{"compound": "tetragonal ordered Hf0.5Ti0.5O2", "space_group": "I4_1/amd, No. 141", "method": "PET-OMat-S (machine-learned potential)", "volume [Å³/atom]": 12}
{"compound": "triclinic Na4TeO5", "space_group": "P-1, No. 2", "method": "DFT-PBEsol", "volume [Å³/atom]": 12, "experimental value": "volume 11.88 Å³/atom (diffraction)"}
{"compound": "trigonal Zn4S2SeTe", "space_group": "P3m1, No. 156", "system": "P3m1 site ordering, fraction of unlike pairs = 10%", "method": "Stillinger-Weber (force field)", "volume [Å³/atom]": 23}
{"compound": "orthorhombic Nb3TaAs2P2", "space_group": "Pmm2, No. 25", "system": "(001) plane strained biaxially by -3.6%", "method": "PET-MAD-S 1.6 (machine-learned potential)", "volume [Å³/atom]": 16}
{"compound": "trigonal Al2GaAs3", "space_group": "P3m1, No. 156", "method": "PET-OMat-S (machine-learned potential)", "volume [Å³/atom]": 24}
{"compound": "B1 sodium chloride", "method": "PET-MAD-S 1.6 (machine-learned potential)", "volume [Å³/atom]": 22, "experimental value": "volume 22.43 Å³/atom (298 K, diffraction)"}
{"compound": "trigonal mercury sulfide", "space_group": "P3_221, No. 154", "method": "optB88-vdW", "volume [Å³/atom]": 23, "experimental value": "volume 23.55 Å³/atom (diffraction)"}
{"compound": "rock-salt GaAs", "space_group": "Fm-3m", "method": "GFN1-xTB (tight binding)", "volume [Å³/atom]": 20, "experimental value": "GaAs (F-43m): volume 22.59 Å³/atom (diffraction)"}